Simulation summary

TaO2Cl in Cmcm by r2SCAN+rVV10 -> main component Vzz of the EFG tensor at Ta -49.4 ×10²¹ V/m², EFG asymmetry parameter η at the Ta site 0.69, Ta quadrupolar coupling constant CQ (absolute value) 3786 MHz, max. NQR freq. (Ta) 770 MHz, main component Vzz of the EFG tensor at Cl -12.1 ×10²¹ V/m², EFG asymmetry parameter η at the Cl site 0.60
Ba2FeTiO6 in Fm-3m by r2SCAN+U -> main component Vzz of the EFG tensor at Ba 0.71 ×10²¹ V/m², EFG asymmetry parameter η at the Ba site 0.00, Ba quadrupolar coupling constant CQ (absolute value) 4.03 MHz, max. NQR freq. (Ba) 2.02 MHz, main component Vzz of the EFG tensor at Fe -0.20 ×10²¹ V/m², EFG asymmetry parameter η at the Fe site 0.00
W2B in I4/mcm by DFT (r2SCAN) -> main component Vzz of the EFG tensor at W -14.2 ×10²¹ V/m², EFG asymmetry parameter η at the W site 0.91, main component Vzz of the EFG tensor at B 1.15 ×10²¹ V/m², EFG asymmetry parameter η at the B site 0.00, B quadrupolar coupling constant CQ (absolute value) 1.12 MHz, max. NQR freq. (B) 0.562 MHz
EuSbO2I in Cmcm by DFT (r2SCAN) -> main component Vzz of the EFG tensor at I 8.95 ×10²¹ V/m², EFG asymmetry parameter η at the I site 0.08, I quadrupolar coupling constant CQ (absolute value) 149 MHz, max. NQR freq. (I) 44.6 MHz
CsHgInF6 in Imma by DFT (r2SCAN) -> main component Vzz of the EFG tensor at Cs -2.33 ×10²¹ V/m², EFG asymmetry parameter η at the Cs site 0.91, Cs quadrupolar coupling constant CQ (absolute value) 0.193 MHz, max. NQR freq. (Cs) 0.038 MHz, main component Vzz of the EFG tensor at In 7.00 ×10²¹ V/m², EFG asymmetry parameter η at the In site 0.06
Rb2MgThTe4 in P2/m by r2SCAN+rVV10 -> main component Vzz of the EFG tensor at Mg 0.59 ×10²¹ V/m², EFG asymmetry parameter η at the Mg site 0.43, Mg quadrupolar coupling constant CQ (absolute value) 2.85 MHz, max. NQR freq. (Mg) 0.828 MHz, main component Vzz of the EFG tensor at Th -10.0 ×10²¹ V/m², EFG asymmetry parameter η at the Th site 0.44
PuRhBi in Pnma by DFT (r2SCAN) -> main component Vzz of the EFG tensor at Rh 8.13 ×10²¹ V/m², EFG asymmetry parameter η at the Rh site 0.43, main component Vzz of the EFG tensor at Bi 21.9 ×10²¹ V/m², EFG asymmetry parameter η at the Bi site 0.02, Bi quadrupolar coupling constant CQ (absolute value) 223 MHz, max. NQR freq. (Bi) 37.2 MHz
SrMgPd2Ge2 in P-3m1 by DFT (r2SCAN) -> main component Vzz of the EFG tensor at Sr -1.86 ×10²¹ V/m², EFG asymmetry parameter η at the Sr site 0.00, Sr quadrupolar coupling constant CQ (absolute value) 13.7 MHz, max. NQR freq. (Sr) 2.29 MHz, main component Vzz of the EFG tensor at Mg 1.43 ×10²¹ V/m², EFG asymmetry parameter η at the Mg site 0.00
CsAg2Ca2F7 in I4/mmm by DFT (r2SCAN) -> main component Vzz of the EFG tensor at Cs -3.21 ×10²¹ V/m², EFG asymmetry parameter η at the Cs site 0.00, Cs quadrupolar coupling constant CQ (absolute value) 0.266 MHz, max. NQR freq. (Cs) 0.057 MHz, main component Vzz of the EFG tensor at Ag 4.58 ×10²¹ V/m², EFG asymmetry parameter η at the Ag site 0.00
SrLaIrO6 in P-31c by DFT (r2SCAN) -> main component Vzz of the EFG tensor at Sr 2.56 ×10²¹ V/m², EFG asymmetry parameter η at the Sr site 0.00, Sr quadrupolar coupling constant CQ (absolute value) 18.9 MHz, max. NQR freq. (Sr) 3.14 MHz, main component Vzz of the EFG tensor at La 12.2 ×10²¹ V/m², EFG asymmetry parameter η at the La site 0.00
HfSeS in P21/m by r2SCAN+rVV10 -> main component Vzz of the EFG tensor at S 0.34 ×10²¹ V/m², EFG asymmetry parameter η at the S site 0.74, S quadrupolar coupling constant CQ (absolute value) 0.573 MHz, max. NQR freq. (S) 0.312 MHz
KCe(CO3)(PO4) in P21 by DFT (r2SCAN) -> main component Vzz of the EFG tensor at K 3.08 ×10²¹ V/m², EFG asymmetry parameter η at the K site 0.62, K quadrupolar coupling constant CQ (absolute value) 4.49 MHz, max. NQR freq. (K) 2.39 MHz, main component Vzz of the EFG tensor at Ce 15.0 ×10²¹ V/m², EFG asymmetry parameter η at the Ce site 0.65
Nb2Ni2Rh in P4/mbm by DFT (r2SCAN) -> main component Vzz of the EFG tensor at Nb -2.87 ×10²¹ V/m², EFG asymmetry parameter η at the Nb site 0.75, Nb quadrupolar coupling constant CQ (absolute value) 22.2 MHz, max. NQR freq. (Nb) 3.52 MHz, main component Vzz of the EFG tensor at Ni 6.29 ×10²¹ V/m², EFG asymmetry parameter η at the Ni site 0.45
KNbO3 in Amm2 by DFT (r2SCAN) -> main component Vzz of the EFG tensor at K 0.037 ×10²¹ V/m², EFG asymmetry parameter η at the K site 0.57, K quadrupolar coupling constant CQ (absolute value) 0.055 MHz, max. NQR freq. (K) 0.029 MHz, main component Vzz of the EFG tensor at Nb -3.53 ×10²¹ V/m², EFG asymmetry parameter η at the Nb site 0.75 [lab value: field gradient asymmetry = 0.8 (for Nb)]
Pd2As in Amm2 by DFT (r2SCAN) -> main component Vzz of the EFG tensor at As 10.4 ×10²¹ V/m², EFG asymmetry parameter η at the As site 0.03, As quadrupolar coupling constant CQ (absolute value) 78.0 MHz, max. NQR freq. (As) 39.0 MHz
PbV2Cl6 in P-31m by r2SCAN+U+rVV10 -> main component Vzz of the EFG tensor at Cl -8.23 ×10²¹ V/m², EFG asymmetry parameter η at the Cl site 0.40, Cl quadrupolar coupling constant CQ (absolute value) 16.3 MHz, max. NQR freq. (Cl) 8.35 MHz
V2W6Mo in P-3m1 by DFT (r2SCAN) -> main component Vzz of the EFG tensor at V -0.56 ×10²¹ V/m², EFG asymmetry parameter η at the V site 0.00, V quadrupolar coupling constant CQ (absolute value) 0.707 MHz, max. NQR freq. (V) 0.152 MHz
ScCu3 in Pmmn by DFT (r2SCAN) -> main component Vzz of the EFG tensor at Sc 1.03 ×10²¹ V/m², EFG asymmetry parameter η at the Sc site 0.34, Sc quadrupolar coupling constant CQ (absolute value) 5.49 MHz, max. NQR freq. (Sc) 1.16 MHz
ErZrSb in I4/mmm by DFT (r2SCAN) -> main component Vzz of the EFG tensor at Zr -2.03 ×10²¹ V/m², EFG asymmetry parameter η at the Zr site 0.72, Zr quadrupolar coupling constant CQ (absolute value) 8.62 MHz, max. NQR freq. (Zr) 2.39 MHz, main component Vzz of the EFG tensor at Sb 1.99 ×10²¹ V/m², EFG asymmetry parameter η at the Sb site 0.00
YSc2Ag2 in Cmcm by DFT (r2SCAN) -> main component Vzz of the EFG tensor at Y 3.24 ×10²¹ V/m², EFG asymmetry parameter η at the Y site 0.46
CrFe2 in I4/mmm by DFT (r2SCAN) -> main component Vzz of the EFG tensor at Cr 3.30 ×10²¹ V/m², EFG asymmetry parameter η at the Cr site 0.00, Cr quadrupolar coupling constant CQ (absolute value) 12.0 MHz, max. NQR freq. (Cr) 5.98 MHz, main component Vzz of the EFG tensor at Fe -0.23 ×10²¹ V/m², EFG asymmetry parameter η at the Fe site 0.00
HfTaW in Imma by DFT (r2SCAN) -> main component Vzz of the EFG tensor at Hf 1.16 ×10²¹ V/m², EFG asymmetry parameter η at the Hf site 0.48, Hf quadrupolar coupling constant CQ (absolute value) 94.8 MHz, max. NQR freq. (Hf) 19.8 MHz, main component Vzz of the EFG tensor at Ta -7.59 ×10²¹ V/m², EFG asymmetry parameter η at the Ta site 0.30
C2HCl5 in P21/c by r2SCAN+rVV10 -> main component Vzz of the EFG tensor at H 2.60 ×10²¹ V/m², EFG asymmetry parameter η at the H site 0.00, H quadrupolar coupling constant CQ (absolute value) 0.180 MHz, max. NQR freq. (H) 0.135 MHz
FePd9Ag2 in P4/mmm by DFT (r2SCAN) -> main component Vzz of the EFG tensor at Fe -1.06 ×10²¹ V/m², EFG asymmetry parameter η at the Fe site 0.00, main component Vzz of the EFG tensor at Ag 0.68 ×10²¹ V/m², EFG asymmetry parameter η at the Ag site 0.00